First-principles data

With r²SCAN+U, we obtain for Li2V3SbO8 (space group R-3m, rhombohedral) an average volume per atom of 10.9 Å³ per atom. Calculations on Nb2Pd8As (space group Immm, orthorhombic) with r2SCAN meta-GGA yield an average volume per atom of 15.8 Å³ per atom. Calculations on Mg2In4Ga (space group P1, triclinic) with r2SCAN meta-GGA yield an average volume per atom of 23.1 Å³ per atom. With r2SCAN meta-GGA, we obtain for MgAg8In2 (space group C2/m, monoclinic) an average volume per atom of 18.2 Å³ per atom. Calculations on CuMg3O4 (space group Pm-3m, cubic) with r2SCAN meta-GGA yield an average volume per atom of 9.3 Å³ per atom. Calculations on TiMnIrGa (space group I-4m2, tetragonal) with r2SCAN meta-GGA yield an average volume per atom of 14.4 Å³ per atom. With r2SCAN meta-GGA, we obtain for Ba2DyOsO6 (space group Fm-3m) an average volume per atom of 14.7 Å³ per atom. Calculations on C22H26O4 (space group P-1, triclinic) with r²SCAN+rVV10 yield an average volume per atom of 8.8 Å³ per atom. Calculations on Mn2CoSn (space group Imm2) with r2SCAN meta-GGA yield an average volume per atom of 15.1 Å³ per atom. With r²SCAN+U+rVV10, we obtain for TlPuVCl6 (space group P-31c, trigonal) an average volume per atom of 29.9 Å³ per atom. Calculations on C17H14O7 (space group P-1) with r²SCAN+rVV10 yield an average volume per atom of 9.2 Å³ per atom. Calculations on Na2ScSbSe4 (space group P2/m, monoclinic) with r²SCAN+rVV10 yield an average volume per atom of 24.0 Å³ per atom. With r2SCAN meta-GGA, we obtain for BaPd4BiAs2 (space group P4/mmm, tetragonal) an average volume per atom of 22.3 Å³ per atom. Calculations on C9H10N2S (space group P-1, triclinic) with r²SCAN+rVV10 yield an average volume per atom of 9.1 Å³ per atom. In experiments on it, the volume is 9.84 Å³/atom (293 K, diffraction). Calculations on D019 Fe3Ga (space group P63/mmc, hexagonal) with r2SCAN meta-GGA yield an average volume per atom of 12.2 Å³ per atom. Measurements on Fe3Ga (Pm-3m) find a volume of 12.45 Å³/atom (diffraction). With r²SCAN+U, we obtain for MnIn2TeO8 (space group Cmmm, orthorhombic) an average volume per atom of 11.7 Å³ per atom. With r2SCAN meta-GGA, we obtain for Ba4Pd2Pt (space group I-42d, tetragonal) an average volume per atom of 33.2 Å³ per atom. Calculations on Ba4PuRu3O12 (space group R-3m) with r²SCAN+U yield an average volume per atom of 14.6 Å³ per atom. With r²SCAN+rVV10, we obtain for Cs6H2ClF3 (space group C2/m, monoclinic) an average volume per atom of 30.4 Å³ per atom. With r²SCAN+rVV10, we obtain for double perovskite cesium silver indium bromide (space group Fm-3m, cubic) an average volume per atom of 32.9 Å³ per atom. With r2SCAN meta-GGA, we obtain for MoNiP (space group Pnma) an average volume per atom of 12.2 Å³ per atom. Experimentally, MoNiP (P-62m) has a volume of 12.24 Å³/atom (diffraction). Calculations on LiV2B6 (space group P6/mmm, hexagonal) with r2SCAN meta-GGA yield an average volume per atom of 7.8 Å³ per atom. Calculations on Ti3Ir4Al (space group Pmma, orthorhombic) with r2SCAN meta-GGA yield an average volume per atom of 14.6 Å³ per atom. Calculations on Fe3Ir (space group Fm-3m) with r2SCAN meta-GGA yield an average volume per atom of 12.7 Å³ per atom. With r2SCAN meta-GGA, we obtain for Y5Mg4Ru4 (space group I4/m) an average volume per atom of 21.3 Å³ per atom. With r2SCAN meta-GGA, we obtain for Sc13Sn2 (space group P-1, triclinic) an average volume per atom of 24.2 Å³ per atom. Calculations on AmTa4O11 (space group P6322, hexagonal) with r2SCAN meta-GGA yield an average volume per atom of 13.1 Å³ per atom. With r2SCAN meta-GGA, we obtain for HfPtSi (space group F-43m) an average volume per atom of 18.6 Å³ per atom. As measured, HfPtSi (Pnma) has a volume of 15.91 Å³/atom (diffraction). Calculations on RbOsV2O8 (space group C2/m, monoclinic) with r2SCAN meta-GGA yield an average volume per atom of 16.8 Å³ per atom. With r2SCAN meta-GGA, we obtain for AgCu2GeS4 (space group I-42m) an average volume per atom of 19.3 Å³ per atom. With r2SCAN meta-GGA, we obtain for LaNiSb (space group P63mc) an average volume per atom of 23.8 Å³ per atom. With r2SCAN meta-GGA, we obtain for Ta3CrB8 (space group P6/mmm, hexagonal) an average volume per atom of 8.8 Å³ per atom.